Compound; Space group; Case; Functional; Remark; Result; experimental value
potassium tantalum niobium oxide (K2TaNbO6); Fm-3m, no. 225; at p = 2.5 GPa; HSE06@PBE; -; theoretical band gap 3.73 eV; KTa0.5Nb0.5O3 (alloy) at ambient pressure: band gap = 3.6 eV
barium beryllium vanadium oxide (BaBe2V2O8); P-3m1, no. 164; -; PBE+U; -; formation energy -2.83 eV per atom; -
hafnium tantalum niobium nitride (HfTaNbN3); Imm2, no. 44; under uniaxial strain of +2.4% in the [001] direction; DFT-PBE; -; "longest distance from N to its first shell of neighbours 2.428 Å; mean transverse strain -0.664 %"; -
intermetallic TaNbCo4; P-6m2, no. 187; -; PET-OMat-S (machine-learned potential); -; elastic constant C44 76.34 GPa; -
GaAsP2; -; atomically thin sheet, uniaxial Δa/a_0 = +1.5% at fixed transverse dimensions, with a the shortest lattice vector; DFT-PBEsol; -; theoretical band gap 0.36 eV; -
intermetallic FePd3; Pm-3m, no. 221; constrained to the FeCo3 lattice; PET-OMat-S (machine-learned potential); -; "longitudinal speed of sound in a polycrystal 8.046 km/s; transverse speed of sound in a polycrystal 3.652 km/s; elastic Debye temperature 550.2 K"; -
indium aluminum phosphide (InAl5P6); Cm, no. 8; -; HSE06@PBE; -; theoretical band gap 2.45 eV; -
WMoS2Se2; -; sheet; DFT-r2SCAN; -; ionization potential 5.65 eV; -
tantalum indium tin sulfide (Ta2InSnS4); P-6m2, no. 187; under uniaxial strain of -1.5% in the [0001] direction; PET-OMat-S (machine-learned potential); -; volume 21.2 Å³ per atom; -
PbSnSTe; R3m, no. 160; +1.2% (0001) biaxial strain; DFT-PBEsol; -; "lattice constant a 4.362 Å; lattice constant c 20.76 Å; density 7.072 g/cm³; mean distance to the nearest neighbour 2.988 Å; shortest distance from Pb to its first shell of neighbours 2.986 Å; longest distance from Pb to its first shell of neighbours 3.203 Å"; -
C15 SrPd2; -; -; DFT-PBE; -; volume 20.8 Å³ per atom; volume = 19.77 Å³/atom (diffraction)
hafnium zirconium oxide (Hf3ZrO8); P-43m, no. 215; -; PBE0; -; theoretical smallest direct gap 6.746 eV; -
NaFeO2; C2/m; -0.5% biaxial strain in the (100) plane; LDA+U; -; net magnetic moment 0.00 μB per atom; unstrained NaFeO2 (R-3m): saturation moment per atom = 1.25 μB (in a saturating field, pulsed-field magnetization to 25 T)
BiCl3; -; sheet, +1.6% uniaxial strain in its plane, at right angles to a shortest lattice vector; DFT (LDA); -; "energy relative to the unstrained cell 0.182 meV/atom; uniaxial stress, positive in tension 0.071 N/m"; -
zirconium titanium nitride (ZrTi2N3); P-3m1, no. 164; P-3m1-ordered, unlike-pair fraction 33%; optB86b-vdW; -; density of states within about 0.4 eV of the Fermi level 0.376 states/eV per atom; -
gallium aluminum antimonide (Ga2AlSb3); C2221, no. 20; -; DFT-PBEsol; -; theoretical band gap 0.45 eV; -
Mg2Cd4Se3Te3; P3m1, no. 156; -; DFT-PBE; -; volume 32.5 Å³ per atom; -
WMoN2; P-3m1; +2.25% shear strain between [1-100] and [0001]; PET-OMat-S (machine-learned potential); -; "energy relative to the unstrained cell 4.711 meV/atom; shear stress 6.405 GPa"; -
Cd3SSe2; Immm; -; DFT-PBEsol; -; formation energy -0.48 eV per atom; -
PdAl; Pm-3m; on the lattice of PdCu; DFT (LDA); -; theoretical band gap 0.00 eV; -
intermetallic GaAl2; P-3m1, no. 164; -1.2% (0001) biaxial strain; DFT (LDA); doubtful: the k-mesh, or the interpolation on it, may be too coarse; volume 15.8 Å³ per atom; -
sylvite (KCl); -; at p = 2 GPa; HSE06@PBE; -; theoretical smallest direct gap 6.785 eV; KCl (Fm-3m) at ambient pressure: band gap = 8.5 eV
Fe3Pd; P-3m1; -; EAM (force field); -; volume 12.8 Å³ per atom; Fe3Pd (Pm-3m): volume = 13.91 Å³/atom (diffraction)
HgZnSiTe4; I-4; -; MS2; doubtful: it includes the strain energy of another functional's geometry; formation energy -0.15 eV per atom; -
Ge3N4; P31c; -; DFT-PBE; -; mean electron effective mass 0.26 electron masses; -
tantalum tungsten sulfide (TaWS4); P-6m2, no. 187; -0.5% (0001) biaxial strain; PBE+D3(BJ); -; volume 17.9 Å³ per atom; -
Cs2NaLaF6; Fm-3m; -; DFT-PBE; without LO-TO splitting; highest zone-center phonon frequency 435 cm⁻¹; -
Si2Ge2C; Cm, no. 8; -; DFT-PBE; doubtful: the result may have an error that comes from the set-up or the analysis; mean distance from the Si site to its first shell of neighbours 2.245 Å; -
FeMnPtNi; Pmmm; +3% biaxial strain in the (001) plane, other dimensions held; DFT-PBE; -; net magnetic moment 0.00 μB per atom; -
strontium copper germanide (SrCu2Ge2); I4/mmm, no. 139; -; WC; -; formation energy -0.41 eV per atom; -
Cd2Mg2S3Se; Pmm2, no. 25; -; MS2; -; hole mass (harmonic mean over directions) 0.562 m_e; -
intermetallic MnFeCo3Ni3; R-3m, no. 166; +1.6% (0001) biaxial strain; MEAM (force field); -; "energy relative to the unstrained cell 5.959 meV/atom; mean in-plane stress, positive in tension 5.132 GPa"; -